Simulation summary

| Formula | Space group | Functional | Remark | Elastic constant C11 [GPa] | Elastic constant C12 [GPa] | Elastic constant C13 [GPa] | Elastic constant C33 [GPa] | Elastic constant C44 [GPa] | Elastic constant C66 [GPa] | observed |
|---|---|---|---|---|---|---|---|---|---|---|
| BaV6O11 | #194 | AM05 | in the listed cell's axes, as a mean over any domains of the calculated P6_3mc structure | 356 | 151 | 125 | 217 | 93.3 | 103 | - |
| 2H-GaS | - | revPBE | it relaxed far from the starting structure; from a calculation that gave no moduli | 75.5 | 16.8 | 0.1 | 0.4 | 0.1 | 29.4 | C11 122 GPa (Brillouin scattering by Polian et al.), C12 33.4 GPa (Brillouin scattering by Polian et al.), C13 15 GPa (β, single crystal, Brillouin scattering), C33 35.8 GPa (β, single crystal, Brillouin scattering), C44 12 GPa (single crystal), C66 44.3 GPa (Brillouin scattering by Polian et al.) |
| paraelectric SbSI | Pnma | revPBE | it relaxed far from the starting structure; from a calculation that gave no moduli | 0.8 | -0.1 | 0.2 | 0.7 | 0.0 | -0.1 | - |
| CuAl2-type Zr2Ni | - | HSEsol | from a calculation that gave no moduli | 172 | 160 | 87.0 | 180 | 23.6 | -2.7 | C11 154.77 GPa (single crystal, 293 K), C12 134 GPa (CuAl2 (C16) type), C13 85.7 GPa (single crystal, 293 K), C33 144.8 GPa (single crystal, 293 K), C44 23.99 GPa (single crystal, 293 K), C66 9.66 GPa (single crystal, 293 K) |